Calculated properties

Formula	Symmetry	Case	Functional	BSE refractive index at 589 nm	experiment
cubic BAs	F-43m, #216	-1% uniaxial strain along [001]	G0W0+BSE	3.363	unstrained BAs (F-43m): refractive index 3.04 (at 908 nm, Fabry-Perot interference)
ZnHfO3	R3c	on the lattice of ZnTiO3	HSE06+BSE	2.139	-
monoclinic ScSbO4	P21/c, #14	-	HSE06+BSE	2.060	-
orthorhombic Si2N2O	Cmc21, #36	-1.5% biaxial strain in the (010) plane	HSE06+BSE	1.898	unstrained Si2N2O (Cmc21): refractive index 1.74 (at 589 nm, least principal value)
cubic SrBr2	Fm-3m, #225	on the lattice of BaBr2	HSE06+BSE	1.958	-
tetragonal ZnY2GeN4	I-4, #82	-	HSE06+BSE	2.613	-
orthorhombic InBiO3	Pna21, #33	+1.5% biaxial strain in the (010) plane	HSE06+BSE	2.542	-
rhombohedral AlN	R3m, #160	+1.6% uniaxial strain along [0001]	HSE06+BSE	2.177	unstrained AlN (P63mc): refractive index 2.15 (at 413.3 nm)
cubic SnMg6O8	Fm-3m, #225	-	HSE06+BSE	1.817	-
tetragonal AlGaN2	P4/nmm, #129	-	HSE06+BSE	2.478	-
zinc-blende AlP	-	+1% biaxial strain in the (110) plane	HSE06+BSE	3.126	unstrained AlP (F-43m): refractive index 3.03 (near the band-gap wavelength)
orthorhombic ZnMg3O4	Cmmm, #65	at 4 GPa	HSE06+BSE	1.899	-
2H-SiC	-	+1.2% uniaxial strain along [1-100]	G0W0+BSE	2.725	unstrained SiC (2H, P63mc): refractive index 2.6686 (at 500 nm)
orthorhombic ZnMgO2	Cmmm, #65	+1% biaxial strain in the (001) plane, other dimensions held	HSE06+BSE	1.940	-
ZnSiO3 ilmenite	-	at 2.5 GPa	HSE06+BSE	1.909	ZnSiO3 (amorphous) at ambient pressure: refractive index 1.65 (at 589 nm)
trigonal Zr3SrBa2O9	P3m1, #156	on the lattice of Ba2SrTi3O9	HSE06+BSE	2.135	-
hexagonal ZnCaOS	P63mc, #186	-	HSE06+BSE	2.347	-
tetragonal AlBN2	P-4m2, #115	-	HSE06+BSE	2.279	-
hexagonal Mg2NCl	P63/mmc, #194	-	G0W0+BSE	2.184	-
c-BN	-	+2.4% biaxial strain in the (110) plane, other dimensions held	HSE06+BSE	2.262	unstrained BN (cubic, F-43m): refractive index 2.12
rhombohedral LaRa2SbO6	R-3, #148	-1.5% uniaxial strain along [11-20]	HSE06+BSE	2.127	-
tetragonal Mg2SSe	I-42d, #122	-2% biaxial strain in the (001) plane	HSE06+BSE	2.326	-
hexagonal ZnSrOTe	P63mc, #186	-	HSE06+BSE	2.740	-
fluorite-type SnO2	Fm-3m, #225	-	HSE06+BSE	2.358	SnO2 (P42/mnm): refractive index 2.1
AlB3N4	P-43m	-	HSE06+BSE	2.147	-
trigonal Al2GaP3	P3m1, #156	at 2 GPa	HSE06+BSE	3.234	-
γ-Si3N4	Fd-3m, #227	-	HSE06+BSE	2.260	Si3N4 (phase not stated): refractive index 2.1 (crystalline)
Rb2Ag2HfS4	C222	-	HSE06+BSE	2.362	-
MgO	-	+1.5% uniaxial strain along [111], other dimensions held	HSE06+BSE	1.859	unstrained MgO (Fm-3m): refractive index 1.7 (at 2200 nm, 298 K)
cubic TaKO3	Pm-3m, #221	started as Pm-3m	HSE06+BSE	2.418	refractive index 2.229 (single crystal, at 633 nm)
tetragonal Al2GaBN4	I-4, #82	-3% biaxial strain in the (001) plane, other dimensions held	HSE06+BSE	2.256	-
tetragonal ZnMg2O3	I4/mmm, #139	+2.4% uniaxial strain along [110]	G0W0+BSE	1.868	-